* Y6NbSe12 in R-3: DFT-r2SCAN energy of formation -1.78 eV per atom
* silver bismuth telluride (AgBiTe$_2$) in I-42d, no. 122: DFT-HSE06 calculated smallest direct gap 1.377 eV [measured: AgBiTe2 (rocksalt (B1), Fm-3m): band gap 0.3 eV]
* cesium silver bismuth chloride (Cs$_2$AgBiCl$_6$) in P4/mmm, no. 123, P4/mmm order with 67% unlike pairs: DFT-HSE06 calculated band gap 1.35 eV [measured: Cs2AgBiCl6 (elpasolite (double perovskite), Fm-3m): band gap 2.77 eV (powder, indirect)]
* Al1 H6 Li1 Tl2 in Fm-3m, no. 225: DFT (LDA) extinction coefficient at 193 nm 2.184
* Au1 W3 in Pm-3n, no. 223, -0.8% uniaxial strain along [111]: DFT-PBEsol (remark: doubtful) density of states within about 0.2 eV of the Fermi level 0.620 states/eV per atom
* Co1 Mg1 Sc2 in P4/mmm, no. 123: DFT-PBEsol density of states within about 0.2 eV of the Fermi level 0.737 states/eV per atom, mean Fermi velocity 3.493 10⁵ m/s, spin polarisation near the Fermi level -1.80 %, largest spin moment on one atom 0.542 μB
* Ni2 Pt6 Ta1 in C2/m, no. 12: EAM (force field) lowest optical phonon at the zone centre (negative if imaginary) 61.48 cm⁻¹
* As1 La1 S4 in I4$_1$/a, no. 88: TASK mean electron mass 0.58 electron masses
* Ag1 Mn1 Se4 Sn1 Zn1 in C2, no. 5, spins up-up-down: DFT-PBEsol density of states within about 0.4 eV of the Fermi level 0.287 states/eV per atom, spin polarisation near the Fermi level 0.12 %, largest spin moment on one atom 3.837 μB, energy relative to the parallel start 73.73 meV per Mn atom
* anticotunnite magnesium silicide, -1.6% uniaxial strain along [001]: BEEF-vdW volume 19.5 Å³ per atom [measured: unstrained Mg2Si (Fm-3m): volume 21.22 Å³/atom (diffraction)]
* Mg2 Te3 Zn1 in Immm, no. 71: DFT (LDA) calculated band gap 0.00 eV
* Au1 Co2 Sn1 in P4/mmm, no. 123, -1% biaxial strain in the (100) plane: PET-OMat-S (machine-learned potential) energy relative to the unstrained cell 2.228 meV/atom, mean in-plane stress, positive in tension -2.513 GPa
* F6 Fe1 K1 in R-3, no. 148: vdW-DF-cx largest spin moment on one atom 2.287 μB
* lead thiosilicate (Pb$_2$SiS$_4$) in Ama2, no. 40: DFT-PBEsol mean electron mass 0.83 electron masses
* Hf5 Zn3 in P4/mmm, no. 123, -3% biaxial strain in the (001) plane, other dimensions held: DFT-r2SCAN (remark: doubtful: the k-mesh, or the interpolation on it, may be too coarse) density of states within about 0.2 eV of the Fermi level 0.547 states/eV per atom
* In2NBi in P4/nmm, on the lattice of La2NBi: DFT-r2SCAN density of states within about 0.2 eV of the Fermi level 0.623 states/eV per atom
* Co2 Ge2 Ni1 in P4/mbm, no. 127, at 5 GPa: DFT-PBEsol density of states within about 0.2 eV of the Fermi level 0.678 states/eV per atom
* MoPd5 in P-62m: DFT-r2SCAN density of states within about 0.2 eV of the Fermi level 0.936 states/eV per atom, shear modulus (Hill average) 55.74 GPa, Young's modulus (Hill average) 153.9 GPa, elastic constant C11 311.8 GPa, elastic constant C12 175.1 GPa, elastic constant C13 146.0 GPa
* phosphoryl bromide (POBr$_3$) in Pmn2$_1$, no. 31: r²SCAN+D3(BJ) mean electron mass 1.42 electron masses
* Ba2 O8 Sn1 Ti2 in C2/m, no. 12: r²SCAN+rVV10 energy of formation -3.02 eV per atom
* MgSnF6 in R-3: DFT-HSE06 bulk modulus 17 GPa
* C6H6In2F2Se4 in P-1, at 1 GPa: HSE06+D3 (remark: doubtful) hole mass (harmonic mean over directions) 2.563 m_e
* MgCu2SiS2TeSe in Cm, Cm order with 67% unlike pairs: DFT-HSE06 calculated band gap 2.00 eV
* Pd4Ag5 in Immm, +3% biaxial strain in the (100) plane: DFT-HSE06 calculated band gap 0.00 eV
* Pb3CdS2Se2 in R3m, -2.25% biaxial strain in the (11-20) plane: vdW-DF-cx volume 25.6 Å³ per atom
* Mn2Al in I4/mmm, -1% biaxial strain in the (110) plane: WC density of states within about 0.2 eV of the Fermi level 0.929 states/eV per atom, mean Fermi velocity 2.183 10⁵ m/s
* Co1 Pd1 in P4/mmm, no. 123: PET-OMat-S (machine-learned potential) lowest optical phonon at the zone centre (negative if imaginary) 157.5 cm⁻¹
* Al8N2P4SbAs in Amm2, -0.75% uniaxial strain along [001]: DFT-PBEsol volume 18.3 Å³ per atom
* C$_{12}$H$_{12}$CrO$_6$ in R3, no. 146, at 1 GPa: r²SCAN+D3(BJ) (remark: without LO-TO splitting) top optical phonon 3312 cm⁻¹
* alpha-Sr$_2$VO$_4$ in I4/mmm, no. 139, -1.5% biaxial strain in the (100) plane: MACE-MPA-0 (machine-learned potential) energy relative to the unstrained cell 3.557 meV/atom, mean in-plane stress, positive in tension -2.809 GPa
* Co1 Pt1 Si2 W2 in R-3m, no. 166: MACE-MPA-0 (machine-learned potential) (remark: doubtful: it relaxed to a cell whose proportions differ from the given one's by over 8%; without LO-TO splitting) top optical phonon 302 cm⁻¹
* As2 Ni1 Sr1 W1 in I-4m2, no. 119: DFT (LDA) energy of formation -0.47 eV per atom